When a nanosheet of bulk Janus 3R-MoSSe (thickness of 3 layers) is calculated with LDA (remark: doubtful), the E<sub>vac</sub> − E<sub>VBM</sub> is 5.9 eV.
We ran PBEsol on cubic Ag<sub>2</sub>O(111) [Pn-3m] (5.4 Å slab) and found that its E<sub>vac</sub> − E<sub>VBM</sub> is 5.4 eV.
When the (010) surface of Li4AlTaO6 [Amm2] (5.2 Å film) is calculated with vdW-DF-C09, the E<sub>vac</sub> − E<sub>VBM</sub> is 5.2 eV.
When rutile-type ZrO<sub>2</sub>(100) (7.4 Å slab) is calculated with PBE, the E<sub>vac</sub> − E<sub>VBM</sub> is 7.4 eV.
We ran PBE on ordered Cd<sub>0.5</sub>Zn<sub>0.5</sub>S<sub>0.5</sub>Se<sub>0.5</sub>(11-20) [P3m1] (8.2 Å slab) and found that its E<sub>vac</sub> − E<sub>VBM</sub> is 6.0 eV.
We ran HSE06 on ordered Hf<sub>0.5</sub>Ti<sub>0.5</sub>O<sub>2</sub>(001) [P2/c] (7.7 Å slab) and found that its E<sub>vac</sub> − E<sub>VBM</sub> is 7.1 eV.
When alpha-quartz SiO<sub>2</sub>(0001) [P3<sub>2</sub>21] (7.3 Å slab) is calculated with RPBE, the E<sub>vac</sub> − E<sub>VBM</sub> is 8.4 eV. In the lab, SiO2 (amorphous) shows an ionisation energy of 9.4 eV.
We ran PBEsol on a nanosheet of PbBrI [P3m1] (thickness of 3 layers) (remark: doubtful) and found that its E<sub>vac</sub> − E<sub>VBM</sub> is 6.0 eV.
When B1 RbH(110) (4.2 Å slab) is calculated with HSE06@PBE, the E<sub>vac</sub> − E<sub>VBM</sub> is 4.0 eV.
We ran rev-vdW-DF2 on a nanosheet of ordered W<sub>0.5</sub>Mo<sub>0.5</sub>Te<sub>2</sub> [Cm] (thickness of 2 layers) (remark: doubtful) and found that its E<sub>vac</sub> − E<sub>VBM</sub> is 4.7 eV.
We ran HSE06@PBE on rutile MgF<sub>2</sub>(101) [P4<sub>2</sub>/mnm] (5.2 Å slab) and found that its E<sub>vac</sub> − E<sub>VBM</sub> is 10.3 eV.
We ran r2SCAN on a nanosheet of BN and found that its E<sub>vac</sub> − E<sub>VBM</sub> is 6.0 eV.
When the (010) surface of PbZrS3 [Pnma] (3.7 Å film) is calculated with HSE06@PBE, the E<sub>vac</sub> − E<sub>VBM</sub> is 6.7 eV.
When the (110) surface of 3C-SiC [F-43m] (7.7 Å film, hydrogen-capped) is calculated with PBE, the E<sub>vac</sub> − E<sub>VBM</sub> is 5.1 eV.
We ran LDA on ordered Sc<sub>0.6</sub>Ga<sub>0.4</sub>N(100) [C2/m] (7.0 Å slab) and found that its E<sub>vac</sub> − E<sub>VBM</sub> is 5.0 eV.
We ran PBE on a nanosheet of BAs [P6<sub>3</sub>/mmc] (1L) and found that its E<sub>vac</sub> − E<sub>VBM</sub> is 4.8 eV.
We ran HSE06@PBE on a (11-20)-oriented film of ordered In<sub>0.5</sub>Ga<sub>0.5</sub>Sb (approximately 9 Å thick, with As on the outermost Sb sites) and found that its E<sub>vac</sub> − E<sub>VBM</sub> is 5.1 eV.
When a nanosheet of rhombohedral Sb<sub>2</sub>Se<sub>3</sub> (1L) is calculated with PBE+D3(BJ), the E<sub>vac</sub> − E<sub>VBM</sub> is 5.4 eV. Measurements on Sb2Se3 (orthorhombic, Pbnm setting, Pnma) find an ionisation energy of 5.13 eV ((100) face, XPS valence band edge and secondary electron cut-off).
We ran vdW-DF2 on the (110) surface of zinc-blende InP [F-43m] (12.5 Å film) and found that its E<sub>vac</sub> − E<sub>VBM</sub> is 5.4 eV. Experiment gives it an ionisation energy of 5.69 eV (zincblende, (110) face, 300 K, photoemission).
When a nanosheet of GeBiInTe<sub>4</sub> [R3m] (1L) is calculated with PBE (remark: doubtful), the E<sub>vac</sub> − E<sub>VBM</sub> is 5.0 eV.
We ran PBE on the (100) surface of GeSiO4 [P-421m] (8.6 Å film) and found that its E<sub>vac</sub> − E<sub>VBM</sub> is 8.2 eV.
We ran PBEsol on a nanosheet of InTe and found that its E<sub>vac</sub> − E<sub>VBM</sub> is 5.3 eV.
We ran PBE+D3(BJ) on a sheet of InGaSe2 [R3m] (2 layers) (remark: doubtful) and found that its E<sub>vac</sub> − E<sub>VBM</sub> is 5.7 eV.
We ran PBE+D3 on a sheet of Sb2SSeTe [R3m] (1 layer) (remark: doubtful) and found that its E<sub>vac</sub> − E<sub>VBM</sub> is 6.0 eV.
We ran LDA on a sheet of delta-GaSe [P63mc] (2 layers) and found that its E<sub>vac</sub> − E<sub>VBM</sub> is 5.6 eV. When GaSe (P-6m2) is measured, the ionisation energy is 5.4 eV (ultraviolet photoemission in ultrahigh vacuum).
We ran PBE on ordered InP<sub>0.4</sub>As<sub>0.6</sub>(11-20) [R3m] (6.5 Å slab) and found that its E<sub>vac</sub> − E<sub>VBM</sub> is 5.0 eV.
When TiSiC<sub>2</sub>(11-20) [P6<sub>3</sub>mc] (4.8 Å slab) is calculated with PBEsol, the E<sub>vac</sub> − E<sub>VBM</sub> is 4.2 eV.
We ran PBEsol+D3 on a sheet of Ga2TeSe [R3m] (1 layer) (remark: doubtful) and found that its E<sub>vac</sub> − E<sub>VBM</sub> is 5.4 eV.
When antiferrodistortive SrTiO<sub>3</sub>(100) (8.3 Å slab) is calculated with r2SCAN, the E<sub>vac</sub> − E<sub>VBM</sub> is 6.4 eV. Experimentally, SrTiO3 (cubic perovskite, Pm-3m) has an ionisation energy of 7.5 eV ((001) face, photoelectron spectroscopy).
When ordered Ga<sub>0.5</sub>Al<sub>0.5</sub>BN<sub>2</sub>(11-20) [P3m1] (4.3 Å slab) is calculated with PBE, the E<sub>vac</sub> − E<sub>VBM</sub> is 5.0 eV.
We ran r2SCAN on the (010) surface of TiSiO4 [Cmmm] (12.6 Å film) and found that its E<sub>vac</sub> − E<sub>VBM</sub> is 8.0 eV.
We ran PBE on a sheet of Na2ReI6 [R-3] (1 layer) and found that its E<sub>vac</sub> − E<sub>VBM</sub> is 6.1 eV.